Simulation summary

At the r²SCAN level, tetragonal LiNi4H5 (space group #87) shows a rigidity modulus of 70 GPa and a Young's modulus of 183 GPa.
According to r2SCAN+U, orthorhombic La2Cu2O5 (space group #62) has a rigidity modulus of 42 GPa and a Young's modulus of 111 GPa.
According to r²SCAN, rhombohedral Ti3Nb2C3N2 (space group #160) has a rigidity modulus of 209 GPa and a Young's modulus of 506 GPa. In experiments on Ti3Nb2C3N2 (alloy, Fm-3m), the Young's modulus is 480 GPa (sound velocity).
According to r2SCAN+U, monoclinic NiTi2O5 (space group #15) has a rigidity modulus of 85 GPa and a Young's modulus of 223 GPa.
At the r²SCAN level, ErBO3 (space group R-3c) shows a rigidity modulus of 66 GPa and a Young's modulus of 174 GPa.
At the r²SCAN level, monoclinic Ti5O4N3 (space group #12) shows a rigidity modulus of 126 GPa and a Young's modulus of 317 GPa.
At the PBEsol level, hexagonal CsTa6S8 (space group #174) shows a rigidity modulus of 68 GPa and a Young's modulus of 172 GPa.
According to r²SCAN, rhombohedral GaSiAsSe (space group #160) has a rigidity modulus of 18 GPa and a Young's modulus of 43 GPa.
According to PBEsol, cubic In8AsO8 (space group #225) has a rigidity modulus of 19 GPa and a Young's modulus of 53 GPa.
According to r²SCAN, trigonal KSrHg2Sb2 (space group #164) has a rigidity modulus of 10 GPa and a Young's modulus of 27 GPa.
According to r²SCAN, tetragonal Bi4Ta6Nb13O13 (space group #99) has a rigidity modulus of 75 GPa and a Young's modulus of 195 GPa.
At the r²SCAN level, tetragonal Ga13Sb8P5 (space group #82) shows a rigidity modulus of 42 GPa and a Young's modulus of 103 GPa.